When B2 AlCo is calculated with DFT-PBEsol, the volume is 11.2 Å³/atom.
When ordered Cd0.25Zn0.75Te (space group Pmm2) is calculated with MACE-MPA-0 (machine-learned potential), the volume is 31.5 Å³/atom.
We ran DFT-PBEsol on CaZnSi (space group I41md) and found that its volume is 20.5 Å³/atom.
We ran hybrid DFT (HSE06) on beta-brass (CuZn) and found that its volume is 13.0 Å³/atom. As measured, CuZn (Pm-3m) has a volume of 12.77 Å³/atom (diffraction).